Simulation summary

According to r²SCAN+rVV10, As1 S1 (No. 60) has a band gap pressure coefficient of -114 meV/GPa, a calculated ∂Eg/∂(ln V) of 2.54 eV, a calculated derivative of the smallest direct gap with respect to ln V of 2.34 eV and a bulk modulus B of 22.2 GPa. When As1 S1 (P21/c) is measured, the bulk modulus is 10.5 GPa (single crystal, hydrostatic single-crystal X-ray diffraction to 5.4 GPa).

At the r²SCAN level, Ca1 Mo1 O6 Sr2 (No. 12) shows a band gap pressure coefficient of 11.2 meV/GPa, a calculated ∂Eg/∂(ln V) of -1.40 eV, a calculated derivative of the smallest direct gap with respect to ln V of -1.79 eV and a bulk modulus B of 124 GPa.

At the r²SCAN level, Ho1 O4 V1 (No. 88) (remark: 4f levels left out) shows a band gap pressure coefficient of 4.6 meV/GPa, a calculated ∂Eg/∂(ln V) of -0.75 eV, a calculated derivative of the smallest direct gap with respect to ln V of -0.75 eV and a bulk modulus B of 163 GPa. As measured, it has a bulk modulus of 160 GPa (powder, high-pressure XRD in argon).

According to r²SCAN, PtSnTe (P213) has a band gap pressure coefficient of 10.1 meV/GPa, a calculated ∂Eg/∂(ln V) of -1.08 eV, a calculated derivative of the smallest direct gap with respect to ln V of -1.38 eV and a bulk modulus B of 107 GPa.